{"compound": "tetragonal Ta2OsB2", "space_group": "#127", "method": "DFT (PBE)", "atomic volume [A^3/atom]": 12}
{"compound": "TlBa2O3Br", "space_group": "P63/mmc", "method": "DFT (r2SCAN)", "atomic volume [A^3/atom]": 24}
{"compound": "tetragonal Cs2MnPdCl6", "space_group": "#123", "method": "r2SCAN+U+rVV10", "atomic volume [A^3/atom]": 26}
{"compound": "rhombohedral Zn2Pt3O8", "space_group": "#160", "method": "DFT (r2SCAN)", "atomic volume [A^3/atom]": 12}
{"compound": "orthorhombic SrYMn2O6", "space_group": "#26", "method": "DFT (r2SCAN)", "atomic volume [A^3/atom]": 11}
{"compound": "KAu2", "space_group": "Fd-3m", "method": "DFT (r2SCAN)", "atomic volume [A^3/atom]": 22, "experiment": "KAu2 (P63/mmc): volume = 22.34 Å³/atom (diffraction)"}
{"compound": "cubic Li2Zn3", "space_group": "#213", "method": "DFT (r2SCAN)", "atomic volume [A^3/atom]": 14}
{"compound": "K2BaGe4", "space_group": "R3m", "method": "DFT (r2SCAN)", "atomic volume [A^3/atom]": 33}
{"compound": "CsLuO2", "space_group": "P4/nmm", "method": "r2SCAN+rVV10", "atomic volume [A^3/atom]": 20}
{"compound": "rhombohedral MnTcO3", "space_group": "#146", "method": "r2SCAN+U", "atomic volume [A^3/atom]": 11}
{"compound": "orthorhombic LiMg2AlS4", "space_group": "#31", "method": "r2SCANh", "atomic volume [A^3/atom]": 21}
{"compound": "CuTe", "space_group": "P-6m2", "method": "hybrid DFT (HSE06)", "atomic volume [A^3/atom]": 26, "experiment": "CuTe (Pmmn): volume = 22.45 Å³/atom (diffraction)"}
{"compound": "trigonal CsAlMo2O8", "space_group": "#164", "method": "r2SCAN+U", "atomic volume [A^3/atom]": 18, "experiment": "volume = 17.87 Å³/atom (diffraction)"}
{"compound": "tetragonal CaGd2CBr3", "space_group": "#98", "method": "r2SCAN+rVV10", "atomic volume [A^3/atom]": 25}
{"compound": "Sr2ThF8", "space_group": "I4/mmm", "method": "PBE0", "atomic volume [A^3/atom]": 18}
{"compound": "rhombohedral Cs3AgTe2", "space_group": "#166", "method": "r2SCAN+rVV10", "atomic volume [A^3/atom]": 49}